Computed values

1. Mn3Ni9Ga4 (space group P4/mmm): DFT-PBE V/N 12.1 Å^3/atom
2. orthorhombic cobalt diantimonide: DFT-PBEsol V/N 19.6 Å^3/atom
3. hexagonal Ni2AsSb (space group P-6m2, #187): SCAN V/N 15.3 Å^3/atom
4. Ti5Al2C3 MAX phase, +1.5% biaxial strain in the (0001) plane: DFT-PBEsol V/N 13.2 Å^3/atom
5. GeSiO4 (space group I41md): PBE+D3(BJ) V/N 8.8 Å^3/atom
6. stishovite (silica): revPBE V/N 8.1 Å^3/atom [measured: volume 7.75 Å³/atom (diffraction)]
7. orthorhombic RuNbO4 (space group Cmmm, #65), +1.2% biaxial strain in the (001) plane: DFT-PBE V/N 11.6 Å^3/atom
8. orthorhombic MgAlGaO4 (space group Imma, #74): DFT (LDA) V/N 9.8 Å^3/atom
9. trigonal MgCd2Te3 (space group P3m1, #156), +2.4% uniaxial strain along [11-20]: DFT-PBEsol V/N 34.2 Å^3/atom
10. TaNb2MoCo8 (space group R3m), -2% biaxial strain in the (0001) plane: MACE-MPA-0 (machine-learned potential) V/N 12.4 Å^3/atom
11. monoclinic InGa2AlSe6 (space group Cm, #8): SevenNet-0 (machine-learned potential) (remark: doubtful: it relaxed to a cell whose proportions differ from the given one's by over 8%) V/N 27.6 Å^3/atom
12. cubic AgAu2Sn (space group F-43m, #216): DFT-PBE V/N 19.7 Å^3/atom
13. rhombohedral Al2AsSb (space group R3m, #160), +2% biaxial strain in the (11-20) plane: CHGNet 0.3.0 (machine-learned potential) V/N 26.5 Å^3/atom
14. WTiO4 (space group Cmmm), -1.5% biaxial strain in the (001) plane: DFT-PBEsol V/N 10.6 Å^3/atom
15. hcp Au (space group P63/mmc): DFT (LDA) V/N 16.9 Å^3/atom [measured: volume 17.77 Å³/atom (diffraction)]
16. monoclinic Ga8P3As5 (space group P2, #3): DFT (r2SCAN) V/N 21.8 Å^3/atom
17. trigonal Cd4SeTe3 (space group P3m1, #156): bond-order (force field) V/N 32.3 Å^3/atom
18. monoclinic Ga6N5P (space group Cm, #8), +3% uniaxial strain along [010]: GFN1-xTB (tight binding) V/N 14.8 Å^3/atom
19. tetragonal TaVSe5 (space group I4mm, #107), at 3 GPa: SevenNet-l3i5 (machine-learned potential) V/N 36.2 Å^3/atom
20. rhombohedral nickel trialuminide (NiAl3) (space group R-3m, #166): PET-OMat-S (machine-learned potential) V/N 14.5 Å^3/atom
21. rhombohedral NiFe (space group R-3m, #166), +0.5% biaxial strain in the (0001) plane: PET-OMat-S (machine-learned potential) V/N 11.3 Å^3/atom [measured: unstrained NiFe (P4/mmm): volume 11.49 Å³/atom (diffraction)]
22. orthorhombic Ta3CN2 (space group Amm2, #38), -2.4% biaxial strain in the (001) plane: DFT-PBEsol V/N 11.1 Å^3/atom
23. cubic Li2AuBi (space group F-43m, #216), at 2.5 GPa: MACE-MPA-0 (machine-learned potential) V/N 18.7 Å^3/atom [measured: Li2AuBi (F-43m) at ambient pressure: volume 18.38 Å³/atom (diffraction)]
24. Ta2WMo2 (space group Fmmm), -1.6% uniaxial strain along [001]: EAM (force field) V/N 16.4 Å^3/atom
25. Ni2GeSi (space group Pmc21), -1.2% biaxial strain in the (001) plane: DFT-PBEsol V/N 12.4 Å^3/atom
26. trigonal Ga2AlN3 (space group P3m1, #156): DFT-PBEsol V/N 11.1 Å^3/atom
27. orthorhombic PtPdSi2 (space group Pmc2_1, #26): DFT-PBE V/N 15.2 Å^3/atom
28. NbW3S8 (space group Pmm2), +2.4% biaxial strain in the (010) plane: r2SCAN+D3(BJ) V/N 19.0 Å^3/atom
29. rock-salt NbC (space group Fm-3m): DFT-PBE V/N 11.4 Å^3/atom [measured: volume 11.16 Å³/atom (diffraction)]
30. SrCo9Sn2 (space group P4/mbm): DFT-PBE V/N 14.2 Å^3/atom
31. willemite-II Si3N4 (space group I-43d): DFT-PBEsol V/N 9.6 Å^3/atom [measured: Si3N4 (P63/m): volume 10.39 Å³/atom (200 K, diffraction)]
32. FeSn2 (space group Fmmm): DFT-PBEsol V/N 18.1 Å^3/atom [measured: FeSn2 (I4/mcm): volume 18.92 Å³/atom (295 K, diffraction)]